DFT results

- K3RbMg4Bi4 (space group I4mm): SCAN mean atomic volume 34.2 Å³/atom
- zirconium disulfide (space group Fd-3m): PET-OMAD-S (machine-learned potential) mean atomic volume 22.6 Å³/atom
- Ti5NbN6 (space group P-3m1): GFN1-xTB (tight binding) mean atomic volume 8.5 Å³/atom
- silicon ditelluride (space group Ibam): optPBE-vdW mean atomic volume 36.5 Å³/atom
- Nb4TaMo3 (space group P4/mmm): DFT-PBEsol mean atomic volume 16.6 Å³/atom
- Sn4GeTe5 (space group I4): DFT-PBEsol mean atomic volume 30.2 Å³/atom
- high-pressure clinoenstatite (MgSiO3) (space group C2/c), -0.75% biaxial strain in the (001) plane: rigid-ion Morse (force field) mean atomic volume 10.9 Å³/atom; vs measured: unstrained MgSiO3 (Pbca): volume 10.39 Å³/atom (diffraction)
- Zr5Cr (space group Cmmm): PET-OMat-S (machine-learned potential) (remark: doubtful: it relaxed to a cell whose proportions differ from the given one's by over 8%) mean atomic volume 21.3 Å³/atom
- CdGa2SnAs4 (space group I-42m): PET-MAD-S 1.6 (machine-learned potential) mean atomic volume 25.5 Å³/atom
- La2Ir (space group Pnnm): BEEF-vdW mean atomic volume 34.0 Å³/atom
- calcium metagermanate perovskite (space group Pnma), -0.75% (100) biaxial strain: r²SCAN+D3(BJ) mean atomic volume 10.2 Å³/atom; vs measured: unstrained CaGeO3 (Pnma): volume 10.32 Å³/atom (diffraction)
- rock-salt lead selenide (space group Fm-3m): DFT-PBEsol mean atomic volume 28.4 Å³/atom; vs measured: volume 28.71 Å³/atom (diffraction)
- RuCoPbO6 (space group P312), under 6 GPa pressure: hybrid DFT (HSE06) mean atomic volume 10.6 Å³/atom
- Nb2Ni3Co (space group R-3m): DFT-PBEsol mean atomic volume 12.5 Å³/atom
- CaMg7O8 (space group P3m1): DFT-PBEsol mean atomic volume 12.4 Å³/atom
- ZnGePAs (space group R3m): PET-OMat-S (machine-learned potential) mean atomic volume 22.2 Å³/atom